Q: What does r2SCAN meta-GGA give for GdCo3B2 (P6/mmm) (remark: the magnetic order is undecided)?
A: The largest atom-resolved magnetic moment is 7.04 μ_B, the magnetisation μ0M is 0.00 T and the unsigned degree of spin polarisation at EF is 0.00 %.
Experimentally, it has a saturation moment per atom of 1.15 μB (magnetization).

Q: What does r2SCAN meta-GGA give for HfRu5Cu2 (P-6m2) (remark: the magnetic order is undecided)?
A: The largest atom-resolved magnetic moment is 0.19 μ_B, the magnetisation μ0M is 0.00 T, the unsigned degree of spin polarisation at EF is 0.00 % and the magnetic energy difference ΔE = E_other − EFM (lowest-energy other order) is -1 meV per magnetic atom.

Task: estimate the r2SCAN meta-GGA result for La2NbAg (P4/nmm) (remark: the magnetic order is undecided).
Answer: largest atom-resolved magnetic moment 0.33 μ_B, magnetisation μ0M 0.06 T, unsigned degree of spin polarisation at EF 3 % and magnetic energy difference ΔE = E_other − EFM (lowest-energy other order) 0.0 meV per magnetic atom

Task: estimate the r2SCAN+U result for WO2 (P21/c).
Answer: largest atom-resolved magnetic moment 0.62 μ_B and magnetisation μ0M 0.00 T

Task: estimate the r2SCAN meta-GGA result for CrMn3Al2B4 (Pmm2).
Answer: largest atom-resolved magnetic moment 2.09 μ_B, magnetisation μ0M 0.00 T, unsigned degree of spin polarisation at EF 0.00 % and magnetic energy difference ΔE = E_other − EFM (lowest-energy other order) -58 meV per magnetic atom

Task: estimate the r2SCAN meta-GGA result for MnCoB3 (Cmcm).
Answer: largest atom-resolved magnetic moment 2.59 μ_B, magnetisation μ0M 0.00 T, unsigned degree of spin polarisation at EF 0.00 % and magnetic energy difference ΔE = E_other − EFM (lowest-energy other order) -94 meV per magnetic atom

Q: What does r2SCAN+rVV10 give for Cr3TeSe2 (R-3m) (remark: the magnetic order is undecided)?
A: The largest atom-resolved magnetic moment is 3.75 μ_B, the magnetisation μ0M is 1.15 T, the unsigned degree of spin polarisation at EF is 100 % and the magnetic energy difference ΔE = E_other − EFM (lowest-energy other order) is 2 meV per magnetic atom.

Task: estimate the r2SCAN+U result for PrEuTiO4 (P4/nmm) (remark: 4f moments left out; the magnetic order is undecided).
Answer: largest atom-resolved magnetic moment 6.27 μ_B, magnetisation μ0M 0.62 T, unsigned degree of spin polarisation at EF 54 % and magnetic energy difference ΔE = E_other − EFM (lowest-energy other order) -1 meV per magnetic atom

Q: What does r2SCAN+U give for FeInHf2O6 (P2_1/c)?
A: The largest atom-resolved magnetic moment is 3.28 μ_B and the magnetic energy difference ΔE = E_other − EFM (lowest-energy other order) is -63 meV per magnetic atom.

Q: What does r2SCAN meta-GGA give for CrGa (Pnma)?
A: The largest atom-resolved magnetic moment is 3.19 μ_B, the magnetisation μ0M is 0.00 T and the unsigned degree of spin polarisation at EF is 0.00 %.

Task: estimate the r2SCAN meta-GGA result for Fe2Co (I4/mmm).
Answer: largest atom-resolved magnetic moment 2.94 μ_B, magnetisation μ0M 2.51 T, unsigned degree of spin polarisation at EF 14 % and magnetic energy difference ΔE = E_other − EFM (lowest-energy other order) 279 meV per magnetic atom
When Fe2Co (phase not stated) is measured, the saturation magnetisation is 2.43 T (298 K, saturation induction, approximate composition).

Q: What does DFT (PBEsol) give for Ni3Pd5Ag (I4mm) (remark: the magnetic order is undecided)?
A: The largest atom-resolved magnetic moment is 0.86 μ_B, the magnetisation μ0M is 0.36 T, the unsigned degree of spin polarisation at EF is 73 % and the magnetic energy difference ΔE = E_other − EFM (lowest-energy other order) is 0.0 meV per magnetic atom.

Q: What does r2SCAN meta-GGA give for Fe2AlS4 (Fd-3m) (remark: the magnetic order is undecided)?
A: The largest atom-resolved magnetic moment is 3.64 μ_B, the magnetisation μ0M is 0.00 T and the unsigned degree of spin polarisation at EF is 0.00 %.

Task: estimate the r2SCAN meta-GGA result for MoMnGe (Pnma).
Answer: largest atom-resolved magnetic moment 3.26 μ_B, magnetisation μ0M 0.00 T, unsigned degree of spin polarisation at EF 0.00 % and magnetic energy difference ΔE = E_other − EFM (lowest-energy other order) -112 meV per magnetic atom

Q: What does r2SCAN+U give for Ni2HfO5 (Pnnm)?
A: The largest atom-resolved magnetic moment is 1.62 μ_B, the magnetisation μ0M is 0.00 T and the magnetic energy difference ΔE = E_other − EFM (lowest-energy other order) is -7 meV per magnetic atom.

Q: What does r2SCAN+rVV10 give for CuTi2SbO6 (Cmmm)?
A: The largest atom-resolved magnetic moment is 0.45 μ_B, the magnetisation μ0M is 0.06 T, the unsigned degree of spin polarisation at EF is 84 % and the magnetic energy difference ΔE = E_other − EFM (lowest-energy other order) is 12 meV per magnetic atom.